Simulation summary

r²SCAN+rVV10 run on molybdic anhydride-II finished: lattice constant a = 3.907 Å, lattice constant b = 3.677 Å, lattice constant c = 7.075 Å, density = 4.839 g/cm³, mean distance to the nearest neighbour = 1.755 Å, β of the conventional cell = 103.6 ° [observed: a = 3.954, b = 3.687, c = 7.095 Å (on the paper's own axes); MoO3 (Pnma): density = 4.7 g/cm³ (given as relative density)]
r2SCAN run on orthorhombic KCuS in Cmcm finished: lattice constant a = 6.271 Å, lattice constant b = 11.15 Å, lattice constant c = 5.282 Å, density = 2.422 g/cm³, mean distance to the nearest neighbour = 2.479 Å
r2SCAN run on orthorhombic ReRh₂ in Cmcm, at 7.5 GPa finished: lattice constant a = 2.683 Å, lattice constant b = 14.09 Å, lattice constant c = 4.312 Å, density = 15.97 g/cm³, mean distance to the nearest neighbour = 2.644 Å, shortest distance from Rh to its first shell of neighbours = 2.628 Å
r2SCAN run on Mg6NiPtPd4 in I4/mmm finished: lattice constant a = 4.258 Å, lattice constant c = 20.29 Å, density = 7.451 g/cm³, mean distance to the nearest neighbour = 2.708 Å, shortest distance from Pt to its first shell of neighbours = 2.688 Å, longest distance from Pt to its first shell of neighbours = 3.011 Å
PBEsol run on rhombohedral Fe₅Al₂ in R3̄m finished: lattice constant a = 4.019 Å, lattice constant c = 17.37 Å, density = 6.831 g/cm³, mean distance to the nearest neighbour = 2.407 Å
r2SCAN run on rhombohedral ZnCrF₆ in R3̄ finished: lattice constant a = 4.982 Å, lattice constant c = 13.33 Å, density = 4.023 g/cm³, mean distance to the nearest neighbour = 1.850 Å
r2SCAN run on CaF2-type cobalt disilicide finished: lattice constant a = 5.312 Å, density = 5.100 g/cm³, mean distance to the nearest neighbour = 2.300 Å, mean distance from Si to its 4 nearest neighbours = 2.300 Å [observed: a = 5.36 Å (fluorite, 298 K), density = 4.9 g/cm³ (300 K)]
r2SCAN run on monoclinic In₆P₄SbAs in Cm, +3% biaxial strain in the (010) plane finished: lattice constant a = 22.88 Å, lattice constant b = 4.200 Å, lattice constant c = 7.633 Å, density = 4.847 g/cm³, mean distance to the nearest neighbour = 2.622 Å, shortest distance from Sb to its first shell of neighbours = 2.765 Å
r2SCAN run on D03 Cu₃Al finished: lattice constant a = 5.784 Å, density = 7.470 g/cm³, mean distance to the nearest neighbour = 2.505 Å [observed: a = 5.84 Å (β1, BiF3 type, listed for 300-600 C)]
r2SCAN run on monoclinic Ti₄CN₂O in P2/m finished: lattice constant a = 5.212 Å, lattice constant b = 3.011 Å, lattice constant c = 5.252 Å, density = 5.288 g/cm³, mean distance to the nearest neighbour = 2.100 Å, β of the conventional cell = 109.5 °
r2SCAN run on hexagonal NaCaLuH₆ in P6̄, -1% biaxial strain in the (0001) plane finished: lattice constant a = 5.691 Å, lattice constant c = 3.393 Å, density = 4.258 g/cm³, mean distance to the nearest neighbour = 2.171 Å, shortest distance from Na to its first shell of neighbours = 2.202 Å, longest distance from Na to its first shell of neighbours = 2.202 Å
r2SCAN run on alpha-quartz silicon(IV) oxide in P3₂21, at 12 GPa finished: lattice constant a = 4.571 Å, lattice constant c = 5.195 Å, density = 3.185 g/cm³, mean distance to the nearest neighbour = 1.599 Å, shortest distance from O to its first shell of neighbours = 1.599 Å, longest distance from O to its first shell of neighbours = 1.610 Å [observed: SiO2 (low quartz (trigonal), P3121) at ambient pressure: density = 2.651 g/cm³; SiO2 (quartz, P3121) at ambient pressure: a = 4.9, c = 5.39 Å]
HSE06 run on chalcopyrite copper aluminum selenide, +1.5% uniaxial strain along [110] finished: lattice constant a = 5.680 Å, lattice constant c = 10.95 Å, density = 4.674 g/cm³, mean distance to the nearest neighbour = 2.414 Å, shortest distance from Se to its first shell of neighbours = 2.402 Å, longest distance from Se to its first shell of neighbours = 2.461 Å [observed: unstrained CuAlSe2 (chalcopyrite, I-42d): a = 5.6, c = 10.91 Å, density = 4.7 g/cm³]
HSE06 run on double perovskite MgLa₂GeO₆, at 15 GPa finished: lattice constant a = 5.376 Å, lattice constant c = 12.97 Å, density = 7.226 g/cm³, mean distance to the nearest neighbour = 1.975 Å, shortest distance from La to its first shell of neighbours = 2.406 Å, longest distance from La to its first shell of neighbours = 2.406 Å
r2SCAN run on tetragonal WMo₂Cr in P4/mmm finished: lattice constant a = 3.092 Å, lattice constant c = 6.173 Å, density = 12.03 g/cm³, mean distance to the nearest neighbour = 2.659 Å
r2SCAN run on rhombohedral AlB₄P₅ in R3m finished: lattice constant a = 3.318 Å, lattice constant c = 41.70 Å, density = 2.821 g/cm³, mean distance to the nearest neighbour = 1.998 Å
r2SCAN run on monoclinic ordered Sn₀.₅Si₂Ge₀.₅C₂ in Cm finished: lattice constant a = 17.38 Å, lattice constant b = 3.261 Å, lattice constant c = 4.786 Å, density = 4.470 g/cm³, mean distance to the nearest neighbour = 1.962 Å, β of the conventional cell = 105.5 °
HSE06 run on orthorhombic magnesium orthogermanate in Imma, +2% uniaxial strain along [001] finished: lattice constant a = 5.790 Å, lattice constant b = 11.70 Å, lattice constant c = 8.558 Å, density = 4.245 g/cm³, mean distance to the nearest neighbour = 1.862 Å, shortest distance from Mg to its first shell of neighbours = 2.034 Å [observed: unstrained Mg2GeO4 (orthorhombic, Pnma): density = 4.02 g/cm³]
r²SCAN+D3(BJ) run on HfSSe in P3m1, at 4 GPa finished: lattice constant a = 3.630 Å, lattice constant c = 22.84 Å, density = 7.379 g/cm³, mean distance to the nearest neighbour = 2.569 Å, shortest distance from S to its first shell of neighbours = 2.517 Å, longest distance from S to its first shell of neighbours = 2.531 Å
r2SCAN run on rhombohedral CsNa₂RhCl₆ in R3̄, at 6 GPa finished: lattice constant a = 6.221 Å, lattice constant c = 20.92 Å, density = 3.513 g/cm³, mean distance to the nearest neighbour = 2.471 Å, shortest distance from Rh to its first shell of neighbours = 2.330 Å, longest distance from Rh to its first shell of neighbours = 2.330 Å
r2SCAN run on CsCaSbCl6 in P312 finished: lattice constant a = 7.069 Å, lattice constant c = 7.680 Å, density = 2.535 g/cm³, mean distance to the nearest neighbour = 2.771 Å
r²SCAN+D3(BJ) run on rhombohedral CuSnS₃ in R3̄ finished: lattice constant a = 6.223 Å, lattice constant c = 18.54 Å, density = 4.461 g/cm³, mean distance to the nearest neighbour = 2.256 Å, shortest distance from Sn to its first shell of neighbours = 2.558 Å, longest distance from Sn to its first shell of neighbours = 2.563 Å
r2SCAN run on trigonal Sr₂CN₂F₂ in P3̄m1 finished: lattice constant a = 4.036 Å, lattice constant c = 8.369 Å, density = 3.562 g/cm³, mean distance to the nearest neighbour = 1.956 Å
PBEsol run on tetragonal TbFe₂B₂ in I4/mmm finished: lattice constant a = 3.560 Å, lattice constant c = 9.151 Å, density = 8.371 g/cm³, mean distance to the nearest neighbour = 2.168 Å [observed: a = 3.544, c = 9.473 Å (ThCr2Si2 type, 298 K)]
r²SCAN+rVV10 run on monoclinic ordered Hf₀.₂Ti₀.₈S₂ in C2/m, +1.6% biaxial strain in the (001) plane finished: lattice constant a = 21.66 Å, lattice constant b = 3.519 Å, lattice constant c = 8.227 Å, density = 3.751 g/cm³, mean distance to the nearest neighbour = 2.426 Å, shortest distance from S to its first shell of neighbours = 2.398 Å
r2SCAN run on monoclinic Sc₂SSe₂ in C2/m finished: lattice constant a = 6.522 Å, lattice constant b = 11.45 Å, lattice constant c = 6.486 Å, density = 4.018 g/cm³, mean distance to the nearest neighbour = 2.618 Å, β of the conventional cell = 107.2 °
HSE06 run on rhombohedral Ba₂LaRuO₆ in R3̄ (remark: not the ground state) finished: lattice constant a = 6.061 Å, lattice constant c = 14.64 Å, density = 6.532 g/cm³, mean distance to the nearest neighbour = 2.153 Å, shortest distance from Ba to its first shell of neighbours = 2.769 Å, longest distance from Ba to its first shell of neighbours = 3.069 Å
r2SCAN run on MgCdTe2 in Pmn21 finished: lattice constant a = 4.612 Å, lattice constant b = 7.953 Å, lattice constant c = 7.534 Å, density = 4.711 g/cm³, mean distance to the nearest neighbour = 2.808 Å
r2SCAN run on tetragonal Al₃P₂As in P4̄m2 finished: lattice constant a = 3.919 Å, lattice constant c = 16.60 Å, density = 2.837 g/cm³, mean distance to the nearest neighbour = 2.394 Å, shortest distance from Al to its first shell of neighbours = 2.379 Å, longest distance from Al to its first shell of neighbours = 2.437 Å
r2SCAN run on cubic tetracobalt nitride in Pm3̄m, +3% biaxial strain in the (111) plane finished: lattice constant a = 3.745 Å, density = 7.915 g/cm³, mean distance to the nearest neighbour = 2.017 Å, shortest distance from Co to its first shell of neighbours = 1.872 Å, longest distance from Co to its first shell of neighbours = 2.698 Å, strain normal to the (111) plane = -2.835 % [observed: unstrained Co4N (Pm-3m): a = 3.738 Å]
r2SCAN run on MoRh6Ga in P4/mmm finished: lattice constant a = 5.404 Å, lattice constant c = 3.805 Å, density = 11.71 g/cm³, mean distance to the nearest neighbour = 2.682 Å, mean distance from Rh to its 12 nearest neighbours = 2.698 Å
r²SCAN+D3(BJ) run on trigonal TiMo₃S₂Se₆ in P3m1 finished: lattice constant a = 3.305 Å, lattice constant c = 25.52 Å, density = 6.010 g/cm³, mean distance to the nearest neighbour = 2.491 Å